Computed values

formula & space group & case & expt. & method & calculated smallest direct gap [eV] \\
\hline
Al3AsP2 & P3m1, #156 & +1.12% shear strain between [11-20] and [1-100] & - & HSE06@PBE & 3.180 \\
Ga2AlP3 & C222 & +3% biaxial strain in the (010) plane & - & PBE0@PBE & 2.681 \\
Ga4O8Si & C2/m, #12 & - & - & PBE0@PBE & 5.240 \\
Mg2S6TiZr & R3, #146 & -3% uniaxial strain along [11-20] & - & HSEsol & 2.155 \\
Hf2O8SnZr & P1, #1 & +2.4% uniaxial strain along [001], other dimensions held & - & DFT-PBEsol & 3.449 \\
AlO3Y & R-3c, #167 & - & - & PBE0@PBE & 7.814 \\
AlGa2N3 & P3m1, #156 & P3m1 order with 33% unlike pairs & AlGa2N3 (alloy, P63mc): band gap = 4.09 eV (film, photoluminescence peak) & HSE03 & 3.729 \\
cubic BaO3Sn & - & - & smallest direct gap = 3.5 eV (single crystal, onset of direct absorption, approximate, ellipsometry) & GW (G₀W₀@PBE) & 2.631 \\
AlGa2N6Sc3 & P3m1, #156 & +3% biaxial strain in the (0001) plane, other dimensions held & - & DFT-HSE06 & 3.257 \\
BaO6PbZr2 & Amm2, #38 & -3% biaxial strain in the (100) plane & - & GLLB-SC & 6.111 \\
Ca2Pb & Fm-3m & - & Ca2Pb (Pnma): band gap = 0.46 eV (temperature dependence of resistivity) & DFT-HSE06 & 1.171 \\
cubic BaO3Ti & Pm-3m, #221 & -2% uniaxial strain along [001] & unstrained BaO3Ti (Pm-3m): band gap = 3.41 eV (thermal gap from high-temperature equilibrium conductivity (above 600 C), conductivity minimum vs PO2) & GW (G₀W₀@PBE) & 3.162 \\